Calculated properties

CaLa2Ni4Ga2 (space group C2/m), +1.5% shear strain between [001] and [010] / DFT-r2SCAN / average nearest-neighbor distance: 2.568 Å / distance from gallium to the closest atom in its first coordination shell: 2.370 Å / maximum distance from Ga to its first-shell neighbors: 2.540 Å
VMo3S7Se (space group P3m1), on the lattice of NbMo3S7Se / rVV10 / net magnetization: 0.07 Bohr magnetons per atom
Ge$_{2}$MnTe$_{4}$ (space group #166) / vdW-DF-cx / density of states within about 0.2 eV of the Fermi energy: 0.419 states/eV per atom / spin polarization P close to the Fermi level: 65.16 % / largest single-site spin moment (m$_{max}$): 3.755 Bohr magnetons
BaSrCu2S2F2 (space group P4mm) / vdW-DF2 / harmonic mean of the directional hole effective masses: 1.135 m₀
BeTe (space group F-43m), +1.6% biaxial strain in the (111) plane, other dimensions held / DFT-PBEsol / CBM effective mass: 0.35 m₀
CuYTe$_{2}$ (space group #12) / HSE12s / average volume per atom: 28.5 Å^3/atom
ordered Sn$_{0.8}$Ge$_{0.2}$Te (space group #139), uniaxial strain ∥ [001]: -1.5% / MS0 / total energy per atom referenced to zero strain: 3.126 meV/atom / applied uniaxial stress (σ > 0 for tension): -2.146 GPa
TlCs$_{4}$As$_{3}$ (space group #25) / PET-MAD-S 1.6 (machine-learned potential) / bulk modulus B$_{0}$: 17 GPa
Al$_{2}$Fe$_{6}$PN (space group #12) / DFT-r2SCAN / formation enthalpy: -0.02 eV per atom
NaCl-type ytterbium arsenide / DFT (LDA) / density of states within about 0.2 eV of the Fermi energy: 2.244 states/eV per atom / mean carrier speed at the Fermi energy: 2.143 10⁵ m/s
NiCeAs$_{2}$ (space group #129) / PET-OMat-S (machine-learned potential) / lowest zone-centre optic mode frequency (negative when imaginary): 73.48 1/cm
Ba$_{4}$SbO$_{6}$ (space group #167) / DFT-PBEsol / average volume per atom: 18.1 Å^3/atom
IrBaO$_{2}$ (space group #63) / HSE12s / calculated electronic band gap: 0.00 eV
AuCs$_{4}$H$_{3}$ (space group #69), ordered Fmm2 structure / DFT-r2SCAN / formation enthalpy: -0.25 eV per atom
Sn$_{2}$Ni$_{5}$ (space group #123) / DFT-r2SCAN / lowest zone-centre optic mode frequency (negative when imaginary): 100.6 1/cm
Ru$_{4}$AgNi$_{2}$ (space group #44) / DFT-PBEsol / unit-cell edge length a: 2.675 Å / lattice parameter b: 3.644 Å / c: 18.72 Å / density: 11.46 g/cm3 / average nearest-neighbor distance: 2.553 Å
zinc antimonate (space group #162) / DFT-PBEsol / density: 6.389 g/cm3 / average nearest-neighbor distance: 2.023 Å / unit-cell edge length a: 5.204 Å / c: 4.487 Å / Zn-site bond length averaged over the 6 nearest neighbours: 2.166 Å; vs experiment: a = 5.114, c = 4.568 Å (powder XRD); ZnSb2O6 (ordonezite, P42/mnm): density 6.64 g/cm³
ordered ZnS$_{0.5}$Se$_{0.5}$ (space group #8), uniaxial strain ∥ [100]: -0.5% / MS2 / calculated electronic band gap: 2.04 eV
Be$_{2}$CdMgSe$_{4}$ (space group #156) / DFT-PBEsol / calculated minimum vertical band gap: 1.475 eV
CdAlNi$_{4}$Ca$_{4}$ (space group #47) / DFT-PBEsol (remark: doubtful) / density of states within about 0.2 eV of the Fermi energy: 0.496 states/eV per atom
SnLiSr (space group #187) / DFT-HSE06 / calculated electronic band gap: 0.00 eV
MoVS$_{2}$Se$_{2}$ (space group #160) / r²SCAN+D3(BJ) / formation enthalpy: -0.93 eV per atom
BaSrSb (space group #139) / DFT-PBEsol / formation enthalpy: -0.87 eV per atom
La3Au2Pb4 (space group C2/m) / DFT-r2SCAN / density: 10.14 g/cm3 / average nearest-neighbor distance: 2.912 Å / unit-cell edge length a: 12.41 Å / lattice parameter b: 4.802 Å / c: 9.279 Å / conventional-cell β: 104.0 deg
WLiNa$_{2}$O$_{3}$F$_{3}$ (space group #146) / HLE16 (remark: doubtful) / harmonic mean of the directional hole effective masses: 7.677 m₀
Co$_{6}$Mn$_{5}$Si (space group #71), +4.5% biaxial strain in (001), no Poisson relaxation / DFT-PBEsol / largest single-site spin moment (m$_{max}$): 2.841 Bohr magnetons / average in-plane stress (σ$_{xx}$ + σ$_{yy}$)/2 (tensile > 0): 19.36 GPa
Mg2CoSn (space group P63/mmc) / DFT-PBEsol / density of states within about 0.2 eV of the Fermi energy: 0.571 states/eV per atom
Ni$_{2}$CoRu$_{5}$ (space group #139), at a pressure of 16 GPa / optB88-vdW / density of states within about 0.2 eV of the Fermi energy: 1.135 states/eV per atom / spin polarization P close to the Fermi level: -5.05 % / largest single-site spin moment (m$_{max}$): 1.020 Bohr magnetons
Ba5Mg (space group P4/mmm) / HISS / density of states within about 0.2 eV of the Fermi energy: 1.121 states/eV per atom / Hill-averaged shear modulus G$_{H}$: 6.66 GPa / Hill-averaged Young's modulus: 16.32 GPa / energy per atom referenced to the C2/m structure: -24.35 meV/atom / Poisson's ratio (Voigt–Reuss–Hill average): 0.226 / aggregate compressional wave velocity V$_{P}$: 2.401 km s⁻¹
ZnCd$_{4}$Se$_{3}$STe (space group #5), C2-ordered, unlike-pair fraction 50% / optPBE-vdW (remark: doubtful: it includes the strain energy of another functional's geometry) / formation enthalpy: -0.59 eV per atom
Zn$_{2}$CuRu (space group #225) / PBEsol+SOC / density of states within about 0.2 eV of the Fermi energy: 0.314 states/eV per atom / mean carrier speed at the Fermi energy: 5.942 10⁵ m/s
ordered In$_{0.8}$Ga$_{0.2}$As (space group #82), lattice parameters set to In$_{4}$GaP$_{5}$ values / DFT-PBEsol / C$_{33}$: 117.1 GPa / C$_{44}$: 39.71 GPa / Poisson's ratio (Voigt–Reuss–Hill average): 0.361 / aggregate compressional wave velocity V$_{P}$: 4.607 km s⁻¹ / isotropic aggregate V$_{S}$: 2.147 km s⁻¹ / Debye temperature from elastic constants: 248.7 K